| formula | space group | system | theory | remark | result | experimental value |
|---|---|---|---|---|---|---|
| tetragonal Hf4TaSb4 | I4/m, No. 87 | - | PET-MAD-S 1.6 (machine-learned potential) | - | G_H 30.50 GPa; Young's modulus E in the Hill approximation 75.48 GPa; C11 77.62 GPa; C12 56.67 GPa; C13 15.32 GPa; C33 102.4 GPa | - |
| monoclinic NiFe2Se4 | C2/m, No. 12 | - | DFT-HSE06 | doubtful | theoretical bandgap 0.0 eV | - |
| tetragonal CaAuAl (1 0 0) surface | P4/nmm, No. 129 | 19.3 Å slab | MS-B86bl | doubtful: it includes the strain energy of another functional's geometry | surface formation energy 0.9 J m⁻² | - |
| Ti2ZnAl3 | Cmmm | (100) surface, 3.8 Å film | DFT-PBEsol | - | theoretical bandgap 0.0 eV | - |
| rhombohedral NiAl6 (0001) surface | R-3, No. 148 | 11.2 Å slab | DFT-r2SCAN | - | E_vac − E_F 4.0 eV | - |
| hexagonal Ta2CN (11-20) surface | P-6m2, No. 187 | 8.9 Å slab | PET-OMAD-S (machine-learned potential) | - | surface formation energy 2.9 J m⁻² | - |
| tetragonal AgZn2MnS4 | I-42m, No. 121 | gallium incorporated on the zinc sublattice (Ga_Zn), 1 out of 8 | DFT-HSE06 | - | mean density of states in a window of roughly ±0.4 eV centred on E_F 0.218 states/eV per atom; spin polarization near the Fermi level 96.01 %; total magnetic moment per cell 17 μB; maximum local spin moment 4.314 μB | - |
| tetragonal CdBi2 | I4122, No. 98 | indium incorporated on the cadmium sublattice (In_Cd), 1 out of 8 | DFT-HSE06 | - | mean density of states in a window of roughly ±0.4 eV centred on E_F 0.132 states/eV per atom | - |
| triclinic Sb2SeTe2 | P-1, No. 2 | sheet, 1L | MS1 | - | theoretical bandgap 0.7 eV | bulk Sb2SeTe2 (R-3m): band gap 0.34 eV (296 K, optical transmission) |
| orthorhombic InBiTe | Pnma, No. 62 | antimony incorporated on the tellurium sublattice (Sb_Te), doped with 12.5% antimony | DFT-r2SCAN | - | theoretical energy of the lowest unoccupied state relative to the highest occupied state 0.000 eV | - |
| triclinic Ba2Ag2Se3 | P-1, No. 2 | lead incorporated on the silver sublattice (Pb_Ag) (site 2 of 2), 1 out of 8 | DFT-PBEsol | - | total magnetic moment per cell 0.999 μB; maximum local spin moment 0.180 μB | - |
| tetragonal Mg4ScZn5 | P4/mmm, No. 123 | - | PET-OMat-S (machine-learned potential) | - | V/N 18 Å³/atom | - |
| monoclinic In5Ga2Sn4 | C2/m, No. 12 | germanium incorporated on the tin sublattice (Ge_Sn) (8-fold site), 1 out of 12 | DFT-HSE06 | - | substitution energy 0.3 eV | - |
| monoclinic Hf2Ti2S5Se3 | Pm, No. 6 | bismuth incorporated on the selenium sublattice (Bi_Se) (site 1 of 3), 1 out of 6 | rev-vdW-DF2 | doubtful: it includes the strain energy of another functional's geometry | substitution energy 2.3 eV | - |
| tetragonal Sn2CdS3 | I4/mmm, No. 139 | - | DFT-HSE06 | - | theoretical bandgap 0.0 eV | - |
| ramsdellite-type TiO2 | - | - | revTPSS | - | theoretical largest eigenvalue gap in the neighborhood of the Fermi level 2.568 eV; theoretical energy of the lowest unoccupied state relative to the highest occupied state 2.568 eV | TiO2 (phase not stated): band gap 3.05 eV (at T above 800 K) |
| rhombohedral Cd4SnS3Te2 (11-20) surface | R3m, No. 160 | 4.1 Å slab | DFT-HSE06 | doubtful: this k-mesh is coarse for a metal | CBM depth below vacuum 3.1 eV | - |
| pyrite-type PbO2 | - | selenium incorporated on the lead sublattice (Se_Pb), 1 out of 8 | SCAN | - | substitution energy 1.6 eV | - |
| rhombohedral TaNiSi | R-3m, No. 166 | - | DFT (LDA) | - | mean density of states in a window of roughly ±0.2 eV centred on E_F 0.560 states/eV per atom | - |
| monoclinic Sn3O4 | P21/c, No. 14 | sheet, number of layers: 2 | BEEF-vdW | - | IP 5.3 eV | - |
| triclinic CaAg11Zn | P-1, No. 2 | neutral silver monovacancy (V_Ag) (next to 9 Ag, 2 Ca and 1 Zn), 26-atom host supercell | DFT-PBEsol | - | mean density of states in a window of roughly ±0.4 eV centred on E_F 0.314 states/eV per atom | - |
| Ag2PdF4 | P21/c | (010) surface, 4.4 Å film | DFT-HSE06 | - | theoretical E_g^dir 3.090 eV | - |
| orthorhombic SnHfS3 | Pnma, No. 62 | - | DFT-r2SCAN | - | V/N 25 Å³/atom | volume 23.42 Å³/atom (diffraction) |
| orthorhombic ordered Rb0.5Li0.5Cl | Cmcm, No. 63 | selenium incorporated on the chlorine sublattice (Se_Cl) (4-fold site), 1 out of 24 | TM | - | total magnetic moment per cell 1 μB; maximum local spin moment 0.509 μB | - |
| rhombohedral Hf3Zr3TiN8 | R-3m, No. 166 | neutral zirconium on the hafnium site (Zr_Hf), 30-atom host supercell | DFT-r2SCAN | - | average outward movement of the atoms coordinating the defect site 0.022 Å; largest displacement magnitude among host-lattice atoms 0.025 Å | - |
| orthorhombic Ca2PtO4 (1 0 0) surface | Pbam, No. 55 | 5.7 Å slab | HISS+SOC | doubtful: it includes the strain energy of another functional's geometry | surface formation energy 2.0 J m⁻² | - |
| AuTeH | P-1 | neutral Au vacancy (2-fold site), 36-atom cell | DFT (LDA) | - | mean density of states in a window of roughly ±0.4 eV centred on E_F 0.182 states/eV per atom | - |
| orthorhombic ZrSSe | Pmn21, No. 31 | sheet, number of layers: 2 | rVV10 | doubtful | IP 6.0 eV | - |
| trigonal WMoS3Se | P-3m1, No. 164 | arsenic incorporated on the selenium sublattice (As_Se), 1 out of 6 | rVV10 | - | theoretical energy of the lowest unoccupied state relative to the highest occupied state 0.000 eV | - |
| InSb2O4Br | P4/mmm | - | PBEsol+D3(BJ) | - | theoretical largest eigenvalue gap in the neighborhood of the Fermi level 0.778 eV; theoretical energy of the lowest unoccupied state relative to the highest occupied state 0.778 eV | - |
| BiTeSe4 | P-1 | sheet, 3 layers | rVV10 | - | mean density of states in a window of roughly ±0.2 eV centred on E_F 0.584 states/eV per atom | - |
| rhombohedral NiCr2TiO6 | R3, No. 146 | - | DFT-r2SCAN | - | lattice parameter a 4.988 Å; unit-cell edge length c 13.66 Å | - |